| Crystal | Space group | observed | Method | Volume [Å³ per atom] |
|---|---|---|---|---|
| KFeO₂ (potassium monoferrite) | Pbca | volume = 15.55 Å³/atom (diffraction) | revPBE | 17 |